First-principles data

| crystal | space group | case | experimental value | method | remark | volume [Å³/atom] |
|---|---|---|---|---|---|---|
| PdInF6 | P-1 | - | - | DFT-PBEsol | - | 14.0 |
| tetragonal Au₄Ti | I4/m | (001) biaxial strain, ε = -2% | - | optPBE-vdW | - | 17.4 |
| trigonal GaScSi₂ | P3̄m1 | - | - | N12 | - | 16.6 |
| Ta2VO6 | P42/mnm | -1% biaxial strain in the (100) plane | unstrained Ta2VO6 (P42/mnm): volume = 11.05 Å³/atom (diffraction) | DFT-PBEsol | not the ground state | 11.2 |
| tetragonal Ga₂HfMg₂Rh₂Zr | P4̄m2 | P4̄m2 chemical order, 100% hetero-pairs | - | DFT-PBEsol | - | 16.6 |
| tetragonal GeNi₂Si₃W₂ | P4mm | - | - | optPBE-vdW | - | 13.6 |
| tetragonal GaMoRh₆ | P4/mmm | uniaxially strained by -1.2% along [100] | - | SevenNet-0 (machine-learned potential) | - | 14.5 |
| FeP4 | C2221 | - | volume = 14.13 Å³/atom (diffraction) | hybrid DFT (HSE06) | - | 13.9 |
| cubic Mn₈Ta₃TiW₄ | Pm3̄m | - | - | DFT-PBEsol | - | 13.3 |
| CdHfF6 | P4/mmm | -2.25% biaxial strain in the (001) plane | - | SevenNet-0+D3(BJ) (machine-learned potential) | - | 20.0 |
| C6H7FO3 | P1 | - | volume = 8.39 Å³/atom (150 K, diffraction) | rVV10 | - | 8.1 |
| tetragonal CaCl₄Pd | I4/mcm | - | - | DFT-PBEsol | - | 22.6 |
| rhombohedral H₂SSe₃V₂ | R3m | - | - | rev-vdW-DF2 | - | 14.5 |
| cubic PtRu | Pm3̄m | - | - | r²SCAN-L | - | 15.1 |
| cubic Ba₂IrO₆Pt | Fm3̄m | - | - | LAK | - | 13.9 |
| trigonal Al₂OTi₆ | P3̄m1 | - | - | DFT (r2SCAN) | - | 15.1 |
| tetragonal NiPtW₆ | P4/mmm | - | - | MACE-MPA-0 (machine-learned potential) | - | 15.1 |
| Ti3In5 | Cmmm | - | - | DFT-PBEsol | - | 19.4 |
| fcc Ar | Fm3̄m | - | - | HSE06+D3 | - | 42.7 |
| A15 InNb₃ | - | (001) biaxial strain, ε = -1% | unstrained InNb3 (Pm-3n): volume = 18.64 Å³/atom (diffraction) | PET-OMAD-S (machine-learned potential) | - | 18.1 |
| monoclinic Pt₂Se₅TeZr | Cm | - | - | r²SCAN+rVV10 | - | 24.4 |
| O | C2/m | at 4.5 GPa | - | PBEsol+D3(BJ) | - | 9.6 |
| triclinic AgAu₅In₄Sb₄ | P1̄ | under 3 GPa | - | BEEF-vdW | - | 24.7 |
| triclinic AsBa₄Hg₂P₃ | P1 | Cm chemical order, 31% hetero-pairs | - | MACE-MPA-0 (machine-learned potential) | - | 32.2 |
| tetragonal AgBi₃Pt₄Sr₂ | P4̄m2 | - | - | DFT-PBEsol | - | 24.1 |
| orthorhombic Mo₆NbTa₅ | Immm | (100) biaxial strain, ε = -4.5% | - | DFT (r2SCAN) | - | 16.0 |
| orthorhombic Al₃Hf₄Ti | Fmmm | - | - | DFT-PBEsol | - | 18.5 |
| Ag3HfF7 | Cm | +1.2% uniaxial strain along [100] | - | DFT-PBEsol | - | 14.4 |
| trigonal At₂Ca | P3̄m1 | (0001) biaxial strain, ε = +2% | - | r²SCAN+rVV10 | - | 44.4 |
| monoclinic Ba₃Bi₄In₂ | C2/m | - | - | DFT (r2SCAN) | - | 39.1 |
| hexagonal La₃Mg₃Pd₂Ru | P6̄2m | - | - | DFT-PBEsol | - | 22.7 |
| B19 IrW | Pmma | uniaxially strained by -1.2% along [001] | unstrained IrW (Pmma): volume = 14.78 Å³/atom (diffraction) | r²SCAN+D3(BJ) | - | 14.6 |